Simulation summary

Q: What does PBEsol give for the Fe-Pt-Ni compound Fe4PtNi [Cmmm, orthorhombic] (remark: without LO-TO splitting)?
A: The highest zone-center phonon is 297 cm-1.

Task: estimate the r²SCAN result for LaCoSn6 [P4/mmm].
Answer: density of states within about 0.2 eV of the Fermi level 0.778 states/eV per atom

Q: What does HLE17 give for H6VO3F3 [R3m, rhombohedral]?
A: The largest spin moment on one atom is 1.929 μB and the median energy of the optical transitions is 13.05 eV.

Q: What does PBEsol give for the V-Au compound V2Au [C2/m, monoclinic]?
A: The elastic Debye temperature is 320.3 K.

Task: estimate the PBEsol result for the Fe-Ni-Au compound FeNi8Au2 [C2/m, monoclinic].
Answer: mean distance from the Au site to its 12 nearest neighbours 2.626 Å

Task: estimate the PBEsol result for the Ir-Ru compound IrRu3 [C2/m, monoclinic].
Answer: density of states within about 0.2 eV of the Fermi level 0.952 states/eV per atom and mean Fermi velocity 6.344 10⁵ m/s

Task: estimate the r²SCAN result for the lead hafnium niobium oxide Pb2HfNbO6 [P4/mmm, tetragonal].
Answer: volume 13.8 Å³/atom

Task: estimate the PBEsol result for the Nb-Mn-Ga compound NbMnGa [P6_3/mmc, hexagonal].
Answer: volume 14.4 Å³/atom

Task: estimate the HSE06 result for delafossite cuprous aluminate [R-3m, rhombohedral] (+2% uniaxial strain along [0001]).
Answer: lattice constant a 2.841 Å, lattice constant c 17.29 Å, density 5.051 g/cm³, mean distance to the nearest neighbour 1.903 Å, shortest distance from Cu to its first shell of neighbours 1.900 Å and longest distance from Cu to its first shell of neighbours 1.900 Å
Measurements on unstrained CuAlO2 (3-layer polytype, R-3m) find a = 2.86, c = 16.94 Å (powder). Measurements on unstrained CuAlO2 (rhombohedral, R-3m) find a density of 5.104 g/cm³ (X-ray).

Q: What does HSE06 give for the Mg-Y-Sn compound MgY3Sn2 [P4/mmm, tetragonal]?
A: The formation energy is -0.54 eV/atom.

Q: What does SCAN give for tetragonal TlSe [I4/mcm]?
A: The theoretical smallest direct gap is 0.928 eV.
Experimentally, TlSe (I4/mcm) has a smallest direct gap of 1.05 eV (along c, polarised optical measurement).

Task: estimate the r²SCAN result for the yttrium ruthenium silicide YRu3Si2 [P6/mmm, hexagonal] (remark: doubtful).
Answer: density of states within about 0.2 eV of the Fermi level 0.859 states/eV per atom